PbSi3C2Ge2 [Cm] was studied in GFN1-xTB (tight binding), where its volume equals 19 Å³/atom.

Mg4SnGeSi2N8 [P1] (-1% uniaxial strain along [001]) was studied in HSE06+D3(BJ), where its calculated band gap equals 4.1 eV.

Within DFT-PBEsol, 3C-silicon carbide (pressure: 2 GPa) is found to have a calculated smallest direct gap of 4.450 eV. In experiments on SiC (cubic, F-43m) at ambient pressure, the smallest direct gap is 6.0 eV (300 K).

Within mBJ, Pb2ZrTiO6 [R3m] is found to have a hole mass (harmonic mean over directions) of 0.750 m_e.

Fe₁₀Si₆C [P-31m] was studied in DFT-PBE, where its largest spin moment on one atom equals 1.560 μB.

FeCo₆Pt [P4/mmm] (ε_biax = +1.5% in the (110) plane) was studied in SCAN, where its magnetic moment equals 1.8 μB/atom.

BaAl₂HfO₆ [R32] was studied in HSE06@PBE, where its calculated band gap equals 5.1 eV.

Within DFT-PBE, DyMn₂P₂ [C2/c] is found to have a volume of 16 Å³/atom.

WNbAlN3 [P-62c] was studied in DFT-PBE, where its density equals 8.815 g/cm³, its mean distance to the nearest neighbour equals 1.952 Å, its lattice constant a equals 5.062 Å and its lattice constant c equals 5.870 Å.

Ga₃PAsSb [Imm2] was studied in DFT (r2SCAN), where its calculated band gap equals 0.7 eV.

Within vdW-DF-cx, barium iron tantalate [P4/mmm] (ε_biax = -3% in the (001) plane, all other strains zero) (remark: not the ground state) is found to have a magnetic moment of 0.4 μB/atom.

Within PBE0@PBE, Cd2ZnS2Se [I-4m2] (+1% biaxial strain in the (001) plane, other dimensions held) is found to have a calculated band gap of 2.7 eV.

Within DFT (r2SCAN), LiZnPS4 [I-4] (-3% biaxial strain in the (001) plane) is found to have a calculated band gap of 3.0 eV. In the lab, unstrained LiZnPS4 (I-4) shows a band gap of 3.38 eV (powder, optical gap).

Pd₂Ru₂GeSi [P-6m2] was studied in DFT-PBE (remark: doubtful: it includes the strain energy of another functional's geometry), where its formation energy equals -0.1 eV/atom.

Within GFN1-xTB (tight binding), GeSi₃ [P3m1] is found to have a lowest optical phonon at the zone centre (negative if imaginary) of 76.41 cm⁻¹.

Within DFT (r2SCAN), HgZnS₂ [P6₃mc] (+2.4% axial strain along [11-20] at fixed cross-section) is found to have a calculated band gap of 0.7 eV.

Within hybrid DFT (HSE06), MgMnSeTe [Pm] (uniaxial strain ε = +2% along [001]) is found to have a calculated band gap of 0.7 eV.

Within DFT (r2SCAN), Li₂InGaO₄ [C2/m] (remark: doubtful) is found to have a hole mass (harmonic mean over directions) of 1.297 m_e.

α-Sr₃P₂O₈ (+2% axial strain along [11-20] at fixed cross-section) was studied in MACE-MPA-0+D3(BJ) (machine-learned potential), where its energy relative to the unstrained cell equals 2.268 meV/atom and its uniaxial stress, positive in tension equals 2.727 GPa.

Within PET-OMAD-S (machine-learned potential), K₂PbClF₆ [Fm-3m] (pressure: 0.5 GPa) is found to have a volume of 21 Å³/atom.

Within DFT-PBEsol, EuAu₂Sn [Fm-3m] (ε_biax = -2.4% in the (110) plane) is found to have a volume of 21 Å³/atom.

MoC [P63/mmc] (on the lattice of MoN) was studied in DFT (r2SCAN), where its density of states within about 0.2 eV of the Fermi level equals 0.350 states/eV per atom and its mean Fermi velocity equals 4.061 10⁵ m/s.

Within DFT (LDA), CsLiNb₂O₆ [R3] (remark: doubtful: this method may have relaxed the cell to another structure than the given one) is found to have an electron effective mass of 3.07 m_e.

tin dioxide [P4₂/nmc] was studied in DFT-PBE, where its calculated band gap equals 1.0 eV. In experiments on SnO2 (tetragonal), the band gap is 3.6 eV (bulk value).